DFT results

compound & space group & case & functional & remark & result & experiment \\
\hline
tetragonal AlBiO4 & I-4, tetragonal & - & HSE06@PBE & - & computed lowest direct band-gap energy E_dir 3.574 eV & - \\
L12 YPt3 & - & - & MACE-MPA-0 (machine-learned potential) & - & softest optical mode frequency at q = 0 (negative if unstable) 93.60 cm^-1 & - \\
rhombohedral InGaSe2 & R3m, rhombohedral & - & DFT (LDA) & - & K0 31 GPa & - \\
Na2H3CO4F & P21/m & -2% biaxial strain in the (010) plane & DFT-r2SCAN & - & strain energy 3.591 meV/atom; mean in-plane normal stress in the tension-positive convention -2.710 GPa & - \\
HfN & P-6m2 & - & RPBE & - & formation energy from the elements -1.4 eV/atom & HfN (Fm-3m): formation enthalpy = -369.3 kJ/mol (298 K) \\
orthorhombic NbMoTi2Si4 & Pmm2, orthorhombic & - & WC & - & electronic DOS in a window of about ±0.2 eV centered on the Fermi energy 0.492 states/eV per atom & - \\
monoclinic FeNiO2 & C2/m, monoclinic & -0.75% uniaxial strain along [010] & CHGNet 0.3.0 (machine-learned potential) & doubtful: it relaxed to a cell whose proportions differ from the given one's by over 8% & strain energy 0.206 meV/atom; uniaxial normal stress (compression negative) -0.766 GPa & - \\
tetragonal aluminum orthoniobate & I-4m2, tetragonal & on the lattice of ScNbO4 & DFT-PBEsol & - & GH 57.93 GPa; Young's modulus (Voigt–Reuss–Hill average) 146.5 GPa; stiffness matrix element C11 190.2 GPa; stiffness matrix element C12 62.15 GPa; stiffness matrix element C13 69.07 GPa & - \\
tetragonal Li2TaSbO6 & P4/m, tetragonal & - & DFT-PBE & - & K0 152 GPa & - \\
tetragonal Sc3GaN4 & P4/mmm, tetragonal & +2.4% shear strain between [100] and [001] & MS2 & - & computed lowest direct band-gap energy E_dir 0.525 eV & - \\
Ge2SeTe & P4/mmm & - & PET-MAD-S 1.6 (machine-learned potential) & - & K0 56 GPa & Ge2SeTe (alloy, R3m): bulk modulus = 43 GPa (synchrotron powder XRD in a diamond anvil cell) \\
orthorhombic Al4P2AsSb & Pmm2, orthorhombic & at 3 GPa & DFT-PBE & - & softest optical mode frequency at q = 0 (negative if unstable) 67.26 cm^-1 & - \\
TaWSSe3 & P3m1 & - & PBE+D3(BJ) & - & electronic DOS in a window of about ±0.2 eV centered on the Fermi energy 0.434 states/eV per atom & - \\
hexagonal copper indium disulfide & P63/mmc, hexagonal & - & DFT-PBE & - & formation energy from the elements -0.4 eV/atom & CuInS2 (I-42d): formation enthalpy = -221.7 kJ/mol \\
orthorhombic TiGeO4 & Cmmm, orthorhombic & - & GW (G0W0 from PBE) & - & computed electronic band gap 2.7 eV & - \\
cubic rubidium hydride & Fm-3m, cubic & on the lattice of KH & rev-vdW-DF2 & - & computed electronic band gap 2.7 eV & - \\